DFT results

formula; symmetry; case; method; remark; result; measured
zinc-blende zinc telluride (110) covered by cubic cadmium selenide (110); -; -; r2SCAN+rVV10 with HSE06 band edges; this method missed its lab check; band offset VBM(CdSe) − VBM(ZnTe) -0.74 eV; the interface of ZnTe with CdSe: valence band offset 0.64 eV (ZnTe's edge is the higher, film)
TiMnCo2Ir2Ga2; P-4m2, no. 115; -; r2SCAN+SOC; -; "mL(Co) with spins along the a direction 0.018 μB; mL(Ir) with spins along the a direction -0.012 μB"; -
M-type LuTaO4; C2/c, no. 15; native Ta interstitial, at the defect's most favorable μ limit; r2SCAN with HSE06 band edges; -; defect formation energy with EF halfway between the VBM and CBM 1.23 eV; -
calcium cobalt platinum germanide (CaCoPtGe2); I-4m2, no. 119; -; r2SCAN; -; "absolute value of the nuclear quadrupole coupling constant of cobalt 10.9 MHz; highest NQR transition frequency for Co 2.34 MHz; Pt-site Vzz 4.62 ×10²¹ V/m²; EFG asymmetry parameter η at the Pt site 0.00; EFG asymmetry parameter η at the Ge site 0.00"; -
TiCo2Zn; Fm-3m; -; r2SCAN+SOC; -; mL(Co) with spins along the a direction 0.048 μB; -
Sr6GeN2; C2/m, no. 12; -; r2SCAN+rVV10; -; "hull distance 85 meV per atom; cohesive energy 3.43 eV/atom; density ρ 3.72 g/cc"; -
CePaN2Se; Cm, no. 8; -; r2SCAN; -; magnetic moment 0.20 μB/atom; -
YAgHg2F8; I422; -; r2SCAN; -; "absolute value of the nuclear quadrupole coupling constant of mercury 170 MHz; highest NQR transition frequency for Hg 89.0 MHz"; -
silver bismuth neptunium sulfide (Ag3Bi3NpS8); R-3m, no. 166; -; r2SCAN shifted to the HSE06 gap; -; "n(0) 3.25; electronic dielectric constant 10.6; RI at 589 nm 3.77; long-wavelength birefringence 0.272; optical birefringence at 589 nm 0.420; direct absorption edge (α = 1 μm⁻¹) 2.20 eV"; -
intermetallic MgAu2In; Pmmn, no. 59; 197Au Mössbauer spectroscopy; r2SCAN; -; "Mössbauer quadrupole splitting of gold 0.25 mm/s; Au-site Vzz 2.34 ×10²¹ V/m²; EFG asymmetry parameter η at the Au site 0.19"; -
lanthanum cobalt antimonide (La4CoSb); P21/m, no. 11; -; r2SCAN; -; "Co-site Vzz -7.85 ×10²¹ V/m²; EFG asymmetry parameter η at the Co site 0.66; absolute value of the nuclear quadrupole coupling constant of cobalt 79.8 MHz; highest NQR transition frequency for Co 16.3 MHz; Sb-site Vzz -6.32 ×10²¹ V/m²; EFG asymmetry parameter η at the Sb site 0.03"; -
Cd2Re2O7; Fd-3m; -; BLYP; -; average volume per atom 13.0 A^3/atom; volume 12.13 Å³/atom (diffraction)
CuGa0.25B0.75S2; I-42d, no. 122; randomly mixed alloy; HSE06; -; calculated Eg bowing factor 0.12 eV; -
vanadium cobalt boride (VCoB); P-62m, no. 189; -; r2SCAN+SOC; -; "magnetocrystalline anisotropy constant -0.80 MJ/m³; magnetic anisotropy ΔE -0.14 meV per magnetic atom"; -
rubidium cerium uranium selenide (Rb3Ce3USe8); R-3m, no. 166; -; r2SCAN+rVV10; -; "cohesive energy 4.78 eV/atom; density ρ 4.95 g/cc"; -
yttrium zinc germanide (Y4ZnGe3); Pmm2, no. 25; -; r2SCAN; -; product of resistivity and electron mean free path along the least favourable axis 238 ×10⁻¹⁶ Ω m²; -
intermetallic BaIrBi2; Cmcm, no. 63; 193Ir Mössbauer spectroscopy; r2SCAN+rVV10; -; "Mössbauer quadrupole splitting of iridium -0.50 mm/s; Ir-site Vzz -2.89 ×10²¹ V/m²; EFG asymmetry parameter η at the Ir site 0.83"; -
copper indium gallium oxide (Cu2InGaO4); P-3m1, no. 164; substitutional Mg on the In site, at the defect's most favorable μ limit; r2SCAN with HSE06 band edges; further charges may be stable; defect formation energy with EF halfway between the VBM and CBM -0.07 eV; -
yttrium iridium gold telluride (Y6Ir2AuTe3); C2/m, no. 12; -; r2SCAN+rVV10; -; "absolute value of the nuclear quadrupole coupling constant of gold 295 MHz; highest NQR transition frequency for Au 147 MHz"; -
VRhPt2; P4/mmm; -; r2SCAN+SOC; -; "magnetocrystalline anisotropy constant -2.75 MJ/m³; magnetic anisotropy ΔE -0.98 meV per magnetic atom"; -
2H-BaNiO3; -; substitutional La on the Ba site, at the defect's most favorable μ limit; r2SCAN with HSE06 band edges; further charges may be stable; "formation energy at the VBM for charge state +1 -1.34 eV; formation energy at the VBM for charge state 0 1.06 eV"; -
rubidium bismuth fluoride (Rb2BiF6); P21/c, no. 14; -; r2SCAN shifted to the HSE06 gap; -; "refractive index n for 589 nm light polarised at 27° to the c axis 1.49; RI at 589 nm (vibration direction 55° from a) 1.53"; -
intermetallic Pt2GaSn; P-6m2, no. 187; -; r2SCAN; -; daylight transmittance of a 10 nm film 35 %; -
TiFe14Ga; Cmmm; -; r2SCAN+SOC; -; "orbital magnetic moment of titanium with spins along the b axis -0.017 μB; orbital contribution to the Ti magnetic moment with spins oriented along the c axis -0.017 μB"; -